Simulation summary

We ran MACE-MPA-0 (machine-learned potential) on Ga₂NP [P3m1, No. 156] and found that its cell volume per atom is 16 Å³ per atom.
We ran PBEsol on the (100) face of Sc₄InN₅ [C2/m, No. 12] (18.4 Å thick layer) and found that its surface energy γ is 3.3 J/m^2.
We ran PBE+D3(BJ) on neutral oxygen in an interstitial position (Oᵢ) in TiSnS₃Se [P3m1, No. 156] (24-atom supercell at +1.6% (0001) epitaxial strain) (remark: doubtful: the cells may differ in a second way, such as a distortion that only some of them made, so their differences needn't come from the stated change) and found that its calculated largest energy gap near the Fermi level is 0.703 eV and its calculated E_gap (HOMO-LUMO) is 0.703 eV.
When a neutral gallium self-interstitial (Gaᵢ) in chalcopyrite copper gallium sulfide (32-atom supercell, elemental reference states) is calculated with LAK (remark: doubtful: it includes the strain energy of another functional's geometry), the E_f is 5.0 eV.
When K₄Ag₂SbAs [Amm2, No. 38] is calculated with PBE, the average distance d_avg from Sb to the 2 nearest atoms is 2.720 Å.
When a neutral tin vacancy defect (Vac_Sn) in TaSnSe₄ [P3̄m1, No. 164] (24-atom supercell, elemental reference states) is calculated with r2SCAN+rVV10 (remark: doubtful: it includes the strain energy of another functional's geometry), the E_f is 3.9 eV.
When a (112̄0)-cut slab of LiGaTe₂ (lithium gallium telluride) (thickness: approx. 11 Å, indexing: ordered cell, substitution: S for outermost Te) is calculated with vdW-DF-C09, the calculated band gap Eg is 0.8 eV.
We ran PBE+D3(BJ) on the (010) face of InGa₃P₄ [Cm, No. 8] (5.9 Å thick layer) and found that its electron affinity is 4.9 eV.
We ran PBEsol on a neutral cobalt vacancy defect (Vac_Co) in YMnCo [Imma, No. 74] (36-atom supercell) and found that its mean density of states in a window of roughly ±0.4 eV centred on EF is 1.114 states/eV per atom, its spin polarisation near the Fermi level is -9.44 %, its total spin magnetic moment of the cell is 29.9 μ_B and its largest local magnetic moment (spin contribution) is 2.321 μ_B.
When the (112̄0) face of CoFe [P6̄m2, No. 187] (7.4 Å thick layer) is calculated with PBEsol (remark: doubtful: it includes the strain energy of another functional's geometry), the surface energy γ is 4.5 J/m^2.
We ran HSE06@PBE on a (110) film of InAs (about 11 Å thick) and found that its calculated min. direct gap is 1.039 eV.
When the (110) face of zinc-blende boron phosphide (7.9 Å thick layer) is calculated with LDA, the ionization potential is 5.8 eV.
We ran r2SCAN on a neutral tantalum vacancy defect (Vac_Ta) (site 1 of 2) in Ta₃Nb₂C₅ [R3̄m, No. 166] (40-atom supercell) and found that its mean density of states in a window of roughly ±0.4 eV centred on EF is 0.290 states/eV per atom.
We ran PBEsol on Nb₄P₄Se₃S [C2, No. 5] and found that its average distance d_avg from Se to the 4 nearest atoms is 2.688 Å and its average distance d_avg from S to the 4 nearest atoms is 2.632 Å.
When the (112̄0) face of GeS (germanium monosulfide) [R3m, No. 160] (11.3 Å thick layer) is calculated with RPBE, the electron affinity is 3.9 eV. In the lab, GeS (Pnma) shows an electron affinity of 4.11 eV (photoemission ionisation energy minus band gap).
We ran PBE on the (010) face of Fe₃CoPdNi [Amm2, No. 38] (3.7 Å thick layer) and found that its surface energy γ is 2.0 J/m^2.
We ran PBE on a bismuth dopant on a tellurium site (Bi_Te) (3-fold site) in a sheet of Sb₂SeTe₂ (1 of 14 replaced) (remark: doubtful: it includes the strain energy of another functional's geometry) and found that its ΔE_sub is 0.8 eV.
When a sheet of alpha-SnO [P4/nmm] (1 layer) is calculated with PBE+D3(BJ), the energy of cleavage is 0.5 J/m^2.
We ran PBEsol on the (110) surface of MoB4 [Immm] (5.1 Å film) and found that its mean density of states in a window of roughly ±0.2 eV centred on EF is 0.395 states/eV per atom.
We ran revPBE+D3 on I substituting for Se in a sheet of GeSSe (1 in 12) (remark: doubtful) and found that its ΔE_sub is -1.0 eV.
We ran LAK on Ta2O5 [C2/m] and found that its calculated band gap Eg is 2.8 eV. In experiments on Ta2O5 (phase not stated), the band gap is 4.0 eV (n-type).
We ran r2SCAN+rVV10 on a 2D form of Sb₂Se₃ (antimony selenide) [Pnma, No. 62] (layer count 1) (remark: doubtful: it includes the strain energy of another functional's geometry) and found that its ΔEf is -0.2 eV atom⁻¹.
When the (311) face of fcc copper (10.8 Å thick layer) is calculated with PBEsol, the mean distance to the closest neighbouring atom is 2.467 Å, the film thickness t from the outermost nuclear positions is 9.435 Å and the minimum interatomic distance is 2.435 Å.
When RuIrGaAl [P4mm] is calculated with PBEsol, the cell volume per atom is 13 Å³ per atom.
We ran PBEsol on the (11-20) surface of Zr2CS MAX phase [P63/mmc] (6.8 Å film) and found that its mean distance to the closest neighbouring atom is 2.306 Å, its film thickness t from the outermost nuclear positions is 5.454 Å and its minimum interatomic distance is 2.203 Å.
When Ca3MgF8 [Pm-3m] is calculated with revPBE, the cell volume per atom is 14 Å³ per atom.
We ran r2SCAN on the (100) face of Li₂PbGeS₄ [I4̄2m, No. 121] (13.0 Å thick layer) and found that its ionization potential is 6.5 eV.
When the (112̄0) face of delta-tungsten mononitride (5.7 Å thick layer) is calculated with PW91 (remark: doubtful: it includes the strain energy of another functional's geometry), the surface energy γ is 1.6 J/m^2.
When a 2D form of CdI2-type hafnium diselenide (N = 4 layers) is calculated with PBE+rVV10L, the ionization potential is 5.5 eV.
When the (100) face of K₂CdSiSe₄ [I4̄, No. 82] (7.5 Å thick layer) is calculated with r2SCAN (remark: doubtful: it includes the strain energy of another functional's geometry), the surface energy γ is 0.2 J/m^2.
When HfTi₂GeO₈ [P2/m, No. 10] is calculated with PBE, the a-axis length is 4.643 Å, the lattice constant b is 3.034 Å and the c-axis lattice parameter is 9.321 Å.
We ran HSE03 on a 2D form of ZrSe₂ (zirconium diselenide) and found that its ionization potential is 5.9 eV.